When InP (P63mc) is measured, the band gap is 1.42 eV (nanostructure, 300 K, photoluminescence). According to r2SCAN+D3(BJ), wurtzite InP [P6₃mc] has a theoretical band gap of 0.92 eV. According to DFT-PBEsol, HfGeO₄ [P4̄m2] (on the lattice of HfZrO4) has a theoretical band gap of 0.24 eV. According to DFT-PBEsol, rhombohedral ScF₃ [R3̄c] (remark: doubtful) has a theoretical band gap of 6.23 eV. At the DFT-PBEsol level, SiMo₄Ge₇ [Pm] (+1.5% biaxial strain in the (001) plane) shows a theoretical band gap of 0.00 eV. At the DFT-PBE level, tetragonal SiS₂ [I4̄2d] shows a theoretical band gap of 3.29 eV. According to rev-vdW-DF2, Mg₆GaSb [P6̄m2] has a theoretical band gap of 0.00 eV. According to HSEsol, GeScSbS4 [R3m] has a theoretical band gap of 0.68 eV. At the GW (G₀W₀@PBE) level, NaN₃ [C2/m] (at 6 GPa) shows a theoretical band gap of 7.79 eV. At the DFT-PBEsol level, Rb₃TaNb₂O₉ [Cm] shows a theoretical band gap of 2.29 eV. At the RPBE level, K₂ClBr [P4/mmm] shows a theoretical band gap of 4.79 eV. According to DFT-HSE06, a sheet of HfBr2 has a theoretical band gap of 1.39 eV. At the DFT-PBE level, Na₃CaYSe₄ [P4̄3m] shows a theoretical band gap of 2.49 eV. At the DFT-r2SCAN level, AuAg₂In₂ [Aea2] (at 2 GPa) shows a theoretical band gap of 0.00 eV. At the rev-vdW-DF2 level, Bi₂Te [P4/nmm] shows a theoretical band gap of 0.00 eV. Measurements on unstrained ZrO2 (P21/c) find a band gap of 5.5 eV. According to HSE06@PBE, ZrO₂ [Pca2₁] (-1.5% uniaxial strain along [010]) has a theoretical band gap of 5.84 eV. At the HSE06@PBE level, AlBN₂ [Pmm2] shows a theoretical band gap of 3.86 eV. At the DFT-PBEsol level, GeSi₂N₄ [Cc] (-1% biaxial strain in the (001) plane) shows a theoretical band gap of 3.33 eV. Measurements on BeTe (F-43m) find a band gap of 2.8 eV (indirect). At the GW (G₀W₀@PBE) level, wurtzite BeTe shows a theoretical band gap of 3.12 eV. According to PBE+D3, InGa₂Al₃N₆ [Cm] (+2.4% biaxial strain in the (010) plane) has a theoretical band gap of 1.61 eV. At the HSEsol level, TiSnSi₂O₈ [Pmmm] shows a theoretical band gap of 3.12 eV. According to LDA+SOC, Ti₃MoN₂ [Imm2] (+3% uniaxial strain along [001]) has a theoretical band gap of 0.00 eV. At the DFT-PBE level, ZrTi₂NbSi₈ [Pm] (+2% uniaxial strain along [100]) shows a theoretical band gap of 0.00 eV. At the DFT-PBEsol level, a 2D slab of Hf₂TiSe₆ shows a theoretical band gap of 0.00 eV. According to PBE0@PBE, In2TeSe [Cm] (+2.25% shear strain between [001] and [010]) has a theoretical band gap of 1.44 eV. According to DFT-r2SCAN, Na₈InHg₃Pb₄ [P6̄m2] (+1.5% biaxial strain in the (0001) plane) has a theoretical band gap of 0.00 eV. When V2O5 (orthorhombic Pmmn) is measured, the optical gap is 2.08 eV (powder, 300 K, UV-vis diffuse reflectance). At the AM05 level, V₂O₅ [I4/mmm] shows a theoretical band gap of 0.00 eV. At the DFT-PBEsol level, FePt₂Mn [P4/mmm] (remark: not the ground state) shows a theoretical band gap of 0.00 eV. According to HSE06@PBE, SrAgSF [P4/nmm] has a theoretical band gap of 2.31 eV. At the DFT-PBEsol level, In₄N₃As [Amm2] (+2% biaxial strain in the (010) plane, other dimensions held) shows a theoretical band gap of 0.00 eV. At the DFT-r2SCAN level, TaVN₂ [P6̄] (at 1.5 GPa) shows a theoretical band gap of 0.00 eV. According to GW (G₀W₀@PBE), InAlPSb [Pmm2] (+1.5% biaxial strain in the (010) plane) has a theoretical band gap of 0.76 eV. At the AM05 level, La₂ScAlO₆ [P4/mmm] shows a theoretical band gap of 2.87 eV.